Q: What does DFT (r2SCAN) give for Y4RuNi3 (I4/mmm)?
A: The atomic volume is 19.2 Å³/atom.

Task: estimate the vdW-DF-cx result for BaZn2As2 (#164) (remark: doubtful: it includes the strain energy of another functional's geometry).
Answer: formation energy per atom -0.68 eV per atom

Task: estimate the PET-OMat-S+D3(BJ) (machine-learned potential) result for SbAlBr6 (C2/m).
Answer: atomic volume 34.4 Å³/atom

Task: estimate the DFT (r2SCAN) result for Cs3SbO4 (Imm2).
Answer: me* 0.44 m_e

Q: What does evGW@r2SCAN give for Rb2SrSn2S4 (C2/m) (+2% biaxial strain in the (001) plane)?
A: The calculated Eg^dir is 2.181 eV.

Task: estimate the DFT (r2SCAN) result for Ba2Pd3O5 (#65) (at a pressure of 15 GPa).
Answer: atomic volume 14.0 Å³/atom

Task: estimate the DFT (PBEsol) result for Sc2MnIr2NiAl2 (#115).
Answer: atomic volume 14.3 Å³/atom

Q: What does DFT (PBEsol) give for Cu2CrSiSe4 (#31)?
A: The formation energy per atom is -0.20 eV per atom.

Task: estimate the hybrid DFT (HSE06) result for ZrCoZn5 (#123) (remark: doubtful: it includes the strain energy of another functional's geometry).
Answer: formation energy per atom -0.03 eV per atom

Q: What does rVV10 give for C5H3At2N (Fmm2)?
A: The formation energy per atom is 0.07 eV per atom.

Task: estimate the Buckingham (force field) result for TiO2(B) (C2/m).
Answer: atomic volume 11.9 Å³/atom
In the lab, TiO2 (P42/mnm) shows a volume of 10.39 Å³/atom (diffraction).

Task: estimate the DFT (r2SCAN) result for cubic CsPbBr3 (Pm-3m).
Answer: me* 0.23 m_e

Q: What does MACE-MPA-0 (machine-learned potential) give for Mg2AgAuS4 (#65)?
A: The K0 is 59 GPa.

Task: estimate the hybrid DFT (HSE06) result for Mn2Se3 (#148).
Answer: D(E) averaged from about 0.2 eV below to about 0.2 eV above EF 0.403 states/eV per atom and maximum site-projected spin moment 3.804 Bohr magnetons

Task: estimate the SOGGA result for Hg2Cd3S4Te (#160) (+1.5% (10-10) biaxial strain).
Answer: atomic volume 26.7 Å³/atom

Task: estimate the DFT (PBEsol) result for ZrTa2Ti3Ge2Si (Amm2).
Answer: atomic volume 16.3 Å³/atom